Computed values

- Cd5Se4S (R3m): HSE06 calculated least direct gap 1.51 eV
- rhombohedral Ca3CoIrO6 (No. 167): HSE06 calculated least direct gap 1.67 eV
- orthorhombic BaZn2As2: r2SCAN calculated least direct gap 0.54 eV
- C5A3 (Ca5Al6O14): r²SCAN0 calculated least direct gap 7.20 eV, density 3.10 g/cm³, energy above competing phases 3 meV/atom; vs lab value: density = 3067 kg/m³ (X-ray density)
- hexagonal ScInO3 (No. 194): r2SCAN calculated least direct gap 2.91 eV
- InI (Cmcm): HSE06 calculated least direct gap 1.60 eV
- CuPdO2 (Pmna): r2SCAN calculated least direct gap 1.09 eV
- thortveitite-type In2Ge2O7 (C2/m): HSE06 calculated least direct gap 3.91 eV; vs lab value: band gap = 4.43 eV
- monoclinic LiBiSi2O6 (No. 15): HSE06 calculated least direct gap 5.12 eV, calculated band gap with spin-orbit coupling 4.68 eV, density 5.19 g/cm³, energy above competing phases 43 meV/atom
- orthorhombic PtGeSe (No. 29): HSE06 calculated least direct gap 1.54 eV
- monoclinic TlTaCl6 (No. 15): HSE06 calculated least direct gap 3.81 eV, calculated band gap with spin-orbit coupling 3.73 eV
- rhombohedral In4SnS8 (No. 160): HSEsol calculated least direct gap 1.36 eV, calculated band gap with spin-orbit coupling 1.31 eV, density 4.64 g/cm³, energy above competing phases 18 meV/atom; vs lab value: In4SnS8 (Fd-3m): band gap = 2.0 eV (approximate); In4SnS8 (cubic, Fd-3m): optical gap = 2.08 eV (powder, 298 K, diffuse reflectance Tauc plot)
- Ca3Pb2O7 (Cmc21): r²SCANh calculated least direct gap 2.25 eV, density 6.39 g/cm³, energy above competing phases 42 meV/atom
- monoclinic ordered Sr0.75Ca0.25HfO3 (No. 6): HSE06 calculated least direct gap 5.91 eV, calculated band gap with spin-orbit coupling 5.81 eV
- pyroxene-type BiGaO3: HSE06 calculated least direct gap 3.17 eV
- BiAs2S4 (P1): HSE06 calculated least direct gap 1.95 eV
- tetragonal AgZnGaTe3 (No. 122): HSE06 calculated least direct gap 1.33 eV, calculated band gap with spin-orbit coupling 1.07 eV
- Sr3Al2As4 (C2/c): HSE06 calculated least direct gap 1.80 eV
- monoclinic Ag4TeSe2 (No. 12): r2SCAN calculated least direct gap 0.10 eV
- orthorhombic CaB2C6 (No. 42): HSE06 calculated least direct gap 1.02 eV
- tetragonal CsBe4P3 (No. 123): HSE06 calculated least direct gap 1.52 eV
- tetragonal ZnBeSe2 (No. 122): r2SCAN calculated least direct gap 3.14 eV
- monoclinic Ba3Si2As4 (No. 15): HSE06 calculated least direct gap 1.40 eV, calculated band gap with spin-orbit coupling 1.33 eV
- rhombohedral RbPt2S3 (No. 166): HSE06 calculated least direct gap 2.25 eV, calculated band gap with spin-orbit coupling 2.14 eV, density 6.42 g/cm³, energy above competing phases -57 meV/atom
- Fe3O2(O2)3 (R-3m): HSE06 calculated least direct gap 0.08 eV, density 4.13 g/cm³, energy above competing phases 361 meV/atom
- orthorhombic Li2MgGeO4 (No. 31): HSE06 calculated least direct gap 5.87 eV, density 3.37 g/cm³, energy above competing phases -24 meV/atom; vs lab value: band gap = 5.47 eV (orthorhombic Pmn2_1, powder, 300 K, diffuse reflectance spectroscopy)
- chalcopyrite MgSnAs2 (I-42d): HSE06 calculated least direct gap 1.16 eV
- cubic KBaGdWO6 (No. 216): HSE06 calculated least direct gap 3.91 eV, calculated band gap with spin-orbit coupling 3.85 eV
- Ho2O2(SO4) (C2/c): HSE06 (remark: 4f levels left out) calculated least direct gap 7.22 eV, calculated band gap with spin-orbit coupling 7.12 eV
- cubic Ca3CdO4 (No. 221): HSE06 calculated least direct gap 3.46 eV
- rhombohedral MgTiN2 (No. 166): HSEsol calculated least direct gap 2.58 eV, density 4.37 g/cm³, energy above competing phases -130 meV/atom
- Zr3GeO8 (I-42m): HSE06 calculated least direct gap 5.97 eV, density 6.03 g/cm³, energy above competing phases 6 meV/atom